DFT results

r²SCAN+SOC gives tetragonal ScPtPd₂ [P4/mmm] (P = 10 GPa) a mean atomic volume of 14.9 Å3/atom.
r²SCAN predicts that Ta2SiP3 [P-4m2] (on the lattice of Hf2SiP3) has a ρ × λ parallel to the c axis of 74.54 10⁻¹⁶ Ω m².
LDA predicts that tetragonal MgPt₂In [I4/mmm] ((001) biaxial strain, ε = +3%) has a density of states N(E) averaged over approximately EF ± 0.2 eV of 0.434 states/eV per atom, a ⟨vF⟩ of 6.752 10⁵ m/s, a strain energy of 15.37 meV per atom and a mean in-plane stress σ∥ (positive = tensile) of 3.403 GPa.
r²SCAN+SOC predicts that Cu2GaAl [C2/m] has a density of states N(E) averaged over approximately EF ± 0.2 eV of 0.288 states/eV per atom and a ⟨vF⟩ of 9.125 10⁵ m/s.
Experiment gives unstrained TaNO (P21/c) a smallest direct gap of 2.67 eV (powder, optical). PBE0+SOC gives β-TaNO ((010) biaxial strain, ε = -0.8%) a calculated Eg (direct) of 3.993 eV.
N12 gives tetragonal HgPbS₂ [P-4m2] (P = 2 GPa) a mean atomic volume of 29.0 Å3/atom.
PBEsol gives monoclinic NbNi [P2₁/m] a ρ of 9.099 g/cm^3, an average nearest-neighbour interatomic distance of 2.556 angstrom, a lattice parameter a of 2.695 angstrom, a lattice parameter b of 4.335 angstrom, a c lattice constant of 4.753 angstrom and a lattice angle β of the conventional cell of 94.60 °.
SCAN predicts that trigonal InSnS₃ [P-31m] (remark: doubtful: it includes the strain energy of another functional's geometry) has an E_f of -0.45 eV per atom.
PET-MAD-S 1.6 (machine-learned potential) gives trigonal Hg₈S₇Se [P3m1] a mean atomic volume of 26.6 Å3/atom.
PET-OMat-S (machine-learned potential) gives rhombohedral Sn₃Si₄C₃ [R3m] ((0001) biaxial strain, ε = +2%) a strain energy of 6.239 meV per atom and a mean in-plane stress σ∥ (positive = tensile) of 2.720 GPa.
PBEsol gives TaNbMoNi [F-43m] a ΘD (elastic) of 324.5 K.
PET-MAD-S 1.6 (machine-learned potential) gives tetragonal K₂MgI₄ [I4/mmm] an elastic modulus C44 of 4.69 GPa, a polycrystalline Poisson's ratio ν (Hill average) of 0.295, a longitudinal sound velocity vl (polycrystalline) of 2.601 km/s, an isotropic aggregate VS of 1.402 km/s and a ΘD (elastic) of 133.9 K.
PBEsol gives CsCl2 [C2/m] a mean atomic volume of 37.6 Å3/atom.
HSE06 predicts that monoclinic Sr₂Ag₃In [Cm] has a lowest Γ-point phonon frequency excluding acoustic modes (imaginary reported as negative) of 57.52 1/cm.
evGW@r²SCAN predicts that trigonal NaSrLaBr₆ [P3] has a calculated band gap of 7.08 eV.
PBEsol predicts that TiTaW2 [Pmmm] (remark: without LO-TO splitting) has an ω_max(Γ) of 285 1/cm.
PBEsol predicts that orthorhombic CaLaPdCu [Amm2] has a density of states N(E) averaged over approximately EF ± 0.2 eV of 0.700 states/eV per atom, a ⟨vF⟩ of 3.889 10⁵ m/s, a Hill shear modulus of 20.97 GPa, a polycrystalline Young's modulus (Hill) of 55.89 GPa, a polycrystalline Poisson's ratio ν (Hill average) of 0.332 and a longitudinal sound velocity vl (polycrystalline) of 3.686 km/s.
PBEsol gives monoclinic AgCuGa₂Se₂Te₂ [C2] an E_f of -0.31 eV per atom.
When LaCuOS (P4/nmm) at ambient pressure is measured, the volume is 17.00 Å³/atom (diffraction). PBEsol gives tetragonal LaCuOS [P4/nmm] (P = 5 GPa) a mean atomic volume of 15.5 Å3/atom.
LDA gives trigonal CaScCu₂Ga₂ [P-3m1] an E_f of -0.50 eV per atom.
In the lab, unstrained SnSe2 (P-3m1) shows a volume of 25.74 Å³/atom (diffraction). PBEsol predicts that tetragonal SnSe₂ [I-42d] (uniaxially strained by -1.5% along [110]) (remark: doubtful: it relaxed to a cell whose proportions differ from the given one's by over 8%) has a mean atomic volume of 29.9 Å3/atom.
MACE-MPA-0 (machine-learned potential) gives orthorhombic CsCoS₂ [Immm] (uniaxially strained by -3.6% along [001]) (remark: doubtful: it relaxed to a cell whose proportions differ from the given one's by over 8%) a strain energy of 1.378 meV per atom and a stress along the uniaxial loading direction (positive for tension) of -0.417 GPa.
r²SCAN gives orthorhombic HfSn₃O₈ [Pmmm] a mean atomic volume of 12.2 Å3/atom.
r²SCAN gives Ga2AlSb3 [P63mc] a mean atomic volume of 29.0 Å3/atom.
r²SCAN predicts that TiNbB4 [Pmmm] (1 + 1 superlattice) has a density of states N(E) averaged over approximately EF ± 0.4 eV of 0.242 states/eV per atom, a ħω_p (directional average) of 6.715 eV and an orientation-averaged ρλ product of 8.816 10⁻¹⁶ Ω m².
DD-r²SCANH+SOC predicts that orthorhombic KSc₂F₇ [Cmmm] has a calculated Eg (direct) of 12.04 eV.
PBEsol gives TaNbMn [Imma] (remark: without LO-TO splitting) an ω_max(Γ) of 369 1/cm.
PBEsol gives tetragonal ScNbMoGa [P4mm] (+1% (110) biaxial strain, out-of-plane dimension fixed) (remark: without LO-TO splitting) an ω_max(Γ) of 261 1/cm.
r²SCAN predicts that monoclinic Lu₂HfZrN₂O₄ [C2] has a mean Lu-site bond distance (CN = 5) of 2.272 angstrom.
PBEsol gives trigonal TaNbMo₄ [P-3m1] an in-plane ρλ product of 7.290 10⁻¹⁶ Ω m², a ρ × λ parallel to the c axis of 6.824 10⁻¹⁶ Ω m², a polycrystalline Poisson's ratio ν (Hill average) of 0.322, a longitudinal sound velocity vl (polycrystalline) of 5.837 km/s, an isotropic aggregate VS of 2.991 km/s and a ΘD (elastic) of 396.1 K.
HSE06 predicts that kotulskite (PdTe) ((0001) biaxial strain, ε = -0.5%) (remark: without LO-TO splitting) has an ω_max(Γ) of 177 1/cm.
r²SCAN predicts that orthorhombic V₂MoO₈ [Cmm2] (uniaxially strained by -0.75% along [010]) has a mean transverse strain ε_trans of 0.408 %.